Calculated properties

Within HSE, the (1 1 0) triclinic KCdGeAs₂ surface in P-1 (Cd-terminated, with As beneath, from the bulk band edges) is found to have an E_vac − E_VBM of 4.0 eV. Within r²SCAN+rVV10, the (0001) rhombohedral TlLuSe₂ surface in R-3m (terminated by a half layer of Tl, with Se beneath, from the bulk band edges) is found to have an E_vac − E_VBM of 3.5 eV. the (0 1 0) orthorhombic BaSn₂S₅ surface in Pccn (BaS-terminated, with S beneath, from the bulk band edges) was studied in HSE, where its E_vac − E_VBM equals 5.2 eV. Within HSE, the (1 1 0) tetragonal AgCd₂AlSe₄ surface in I-42m (Se-terminated, with 2 Cd beneath, from the bulk band edges) is found to have an E_vac − E_VBM of 6.3 eV. Within r²SCAN, the (1 1 0) orthorhombic MgNb₂O₄ surface in Pbcm (terminated by 2 Nb, with 3 O beneath, from the bulk band edges) is found to have an E_vac − E_VBM of 4.2 eV. Within HSE, the (0 1 0) monoclinic Ba₂GeP₂ surface in P2₁/c (Ba-terminated, with Ba and 2 P beneath, from the bulk band edges) is found to have an E_vac − E_VBM of 2.6 eV. Within r²SCAN+U, the (10-11) trigonal Sr₃Cr₂MoO₉ surface in P-3m1 (SrO-terminated, with CrO₂, SrO and MoO₂ beneath, from the bulk band edges) is found to have an E_vac − E_VBM of 4.3 eV. the (1 0 0) orthorhombic CaMgOS surface in Pca2₁ (Mg-terminated, with O beneath, from the bulk band edges) was studied in HSE, where its E_vac − E_VBM equals 5.5 eV. The (10-11) surface of TlSbTe2 in R-3m (ending in half a plane of Sb over Te, from the bulk band edges) was studied in r²SCAN+rVV10, where its E_vac − E_VBM equals 4.3 eV. Within r²SCAN+U, the (121) surface of SmCoO3 in Pnma (ending in 4 O over O, from the bulk band edges) (remark: 4f levels left out) is found to have an E_vac − E_VBM of 6.8 eV. Within r²SCAN, the (1 0 1) tetragonal SrCuF₄ surface in I4/mcm (F-terminated, with Cu beneath, from the bulk band edges) is found to have an E_vac − E_VBM of 7.4 eV. Within HSE, the (1 0 -1) monoclinic CaS₃O₁₀ surface in P2₁/c (terminated by a half layer of O, with a half layer of O, O, S₃O₂, CaO₄, 2 O, CaO₄, S₃O₂, O and 2 O beneath, from the bulk band edges) is found to have an E_vac − E_VBM of 9.6 eV. Within HSE, the (0 0 1) tetragonal CuGa₃As₂Se₂ surface in P-4m2 (terminated by a half layer of Cu, with Se beneath, from the bulk band edges) is found to have an E_vac − E_VBM of 5.2 eV. Within r²SCAN+rVV10, the (0 0 1) triclinic MgAl₂TeSe₃ surface in P1 (terminated by a half layer of Al, with 2 Se beneath, from the bulk band edges) is found to have an E_vac − E_VBM of 6.2 eV. When Ta3N5 (orthorhombic, Cmcm) is measured, the ionisation energy is 6.2 eV (nanostructure, UPS). the (0 0 1) orthorhombic tantalum(V) nitride surface in Cmcm (terminated by a half layer of TaN, with N beneath, from the bulk band edges) was studied in r²SCAN, where its E_vac − E_VBM equals 5.5 eV. Within r²SCAN, the (1 1 -1) monoclinic Be₂Ge₂As₃P surface in C2 (As-terminated, with BeGe beneath, from the bulk band edges) is found to have an E_vac − E_VBM of 5.2 eV. the (0 1 0) orthorhombic barium manganese fluoride surface in Cmc2₁ (F-terminated, with F and Ba beneath, from the bulk band edges) was studied in r²SCAN+U, where its E_vac − E_VBM equals 5.7 eV. Within r²SCAN, the (0 1 1) orthorhombic LaY₂TaO₇ surface in Cmcm (O-terminated, with 2 O beneath, from the bulk band edges) is found to have an E_vac − E_VBM of 6.3 eV. The (100) surface of Mg3MnO2(BO3)2 in C2/m (ending in O over Mg, O and B, from the bulk band edges) was studied in r²SCAN+U, where its E_vac − E_VBM equals 6.8 eV. Within r²SCAN+rVV10, the (1 0 1) tetragonal Sr₄As₂O surface in I4/mmm (Sr-terminated, with As beneath, from the bulk band edges) is found to have an E_vac − E_VBM of 2.7 eV. the (1 0 0) orthorhombic YBO₂Se surface in Cmc2₁ (YBO₂Se-terminated, with YBO₂Se beneath, from the bulk band edges) was studied in r²SCAN, where its E_vac − E_VBM equals 5.1 eV. the (0 1 0) wurtz-stannite Cu₂FeSiS₄ surface (Cu₂S₂-terminated, with SiS beneath, from the bulk band edges) was studied in r²SCAN, where its E_vac − E_VBM equals 5.2 eV. The (101) surface of Ag2GaAlTe4 in I-4 (ending in Ag over Te, Ag, Te and Ga, from the bulk band edges) was studied in HSE, where its E_vac − E_VBM equals 5.4 eV. the (0 1 1) farringtonite-type MgCo₂(PO₄)₂ surface (O-terminated, with Co, O, P and O beneath, from the bulk band edges) was studied in r²SCAN+U, where its E_vac − E_VBM equals 7.4 eV.